First-principles data

[HSE03] Cd4PTe2Br (space group Pmm2): calculated band gap E_g = 0.8 eV
[GW (G0W0@LDA)] zinc-blende cadmium telluride: calculated band gap E_g = 1.1 eV; vs experiment: band gap = 1.5 eV (sphalerite, at Γ)
[DFT (PBE)] ordered In0.4Sc0.6N (space group #71): calculated band gap E_g = 1.1 eV
[SCAN] MgSnS2 (space group P4mm): calculated band gap E_g = 1.0 eV
[GW (G0W0@PBE)] Ge2Sc2Te5 (space group #164): calculated band gap E_g = 1.0 eV
[HSE06@PBE] Li2NbO6Ta (space group #146), +1.6% uniaxial strain along [11-20], other dimensions held: calculated band gap E_g = 5.4 eV
[DFT (PBE)] Mg3Ru2 (space group #213), +1% biaxial strain in the (001) plane, other dimensions held: calculated band gap E_g = 0.0 eV
[PBE0@PBE] B2Ba3P4 (space group #19): calculated band gap E_g = 2.9 eV
[PBE0] ordered MoS1.5Se0.5 (space group #156): calculated band gap E_g = 1.9 eV; vs experiment: MoS1.5Se0.5 (alloy, P63/mmc): optical gap = 1.79 eV (1 layer, photoluminescence)
[DFT-LDA] WZ indium(III) arsenide, +1.5% biaxial strain in the (0001) plane: calculated band gap E_g = 0.0 eV; vs experiment: InAs (wurtzite, P63mc): band gap = 0.44 eV (nanostructure, 300 K, polarized photocurrent spectroscopy)
[DFT-LDA] AlIn3N6Sc2 (space group #1), at 2.5 GPa: calculated band gap E_g = 1.7 eV
[r2SCAN meta-GGA] N3Nb2V (space group #164), at 6 GPa: calculated band gap E_g = 0.0 eV
[HSE06 hybrid DFT] ScInAlN3 (space group I4mm): calculated band gap E_g = 1.9 eV
[DFT-LDA] gallium(II) selenide, atomically thin sheet, +1% uniaxial strain along a shortest lattice vector: calculated band gap E_g = 2.0 eV
[DFT (PBE)] B20 rhodium germanide: calculated band gap E_g = 0.0 eV; vs experiment: band gap = 0 eV (metallic, no gap)
[r2SCAN meta-GGA] O3-potassium chromite (remark: not the ground state): calculated band gap E_g = 2.3 eV
[HSE06 hybrid DFT] KNaGa2Te4 (space group I422): calculated band gap E_g = 1.1 eV
[r2SCAN+D3(BJ)] Hg2Se3Te3Zn4 (space group #156): calculated band gap E_g = 0.0 eV
[r2SCAN meta-GGA] spinel MnO4V2: calculated band gap E_g = 0.0 eV
[GW (G0W0@PBE)] ordered W0.5Mo0.5Te2 (space group #187), +1.5% biaxial strain in the (0001) plane: calculated band gap E_g = 1.0 eV
[HSE06 hybrid DFT] Hg2Sn2S2TeSe (space group Pmm2): calculated band gap E_g = 0.0 eV
[LAK] GeO2 (space group Pccn), +1.5% biaxial strain in the (001) plane: calculated band gap E_g = 3.9 eV; vs experiment: unstrained GeO2 (rutile, P42/mnm): band gap = 4.68 eV (10 K, optical absorption)
[HSE06@PBE] SnCdO2 (space group Cm): calculated band gap E_g = 1.8 eV
[r2SCANh] ordered PbS0.5Se0.5 (space group #12): calculated band gap E_g = 1.1 eV; vs experiment: PbS0.5Se0.5 (alloy, Fm-3m): band gap = 0.33 eV (300 K)
[HSE06@PBE] Br2NbSe2 (space group #12), +1.2% biaxial strain in the (001) plane: calculated band gap E_g = 1.2 eV
[r2SCAN meta-GGA] L10 NiCu (space group P4/mmm): calculated band gap E_g = 0.0 eV
[DFT (PBEsol)] Hf3ZrO8 (space group P-42m), -3.6% biaxial strain in the (001) plane, other dimensions held: calculated band gap E_g = 4.3 eV
[WC] cubic perovskite CaO3V: calculated band gap E_g = 0.0 eV
[DFT-LDA] magnesium telluride (space group #225), started as P3221: calculated band gap E_g = 0.4 eV; vs experiment: MgTe (phase not stated): band gap = 3.5 eV (approximate value)
[HSE06@PBE] ordered Ga0.5Al0.5N (space group #156), +1% biaxial strain in the (0001) plane, other dimensions held: calculated band gap E_g = 3.8 eV
[DFT (PBEsol)] Cd7SSe2Te4 (space group #8), +1.6% biaxial strain in the (001) plane: calculated band gap E_g = 0.3 eV
[r2SCAN meta-GGA] Cu2LiNaSe2 (space group #71), -2% biaxial strain in the (001) plane: calculated band gap E_g = 1.0 eV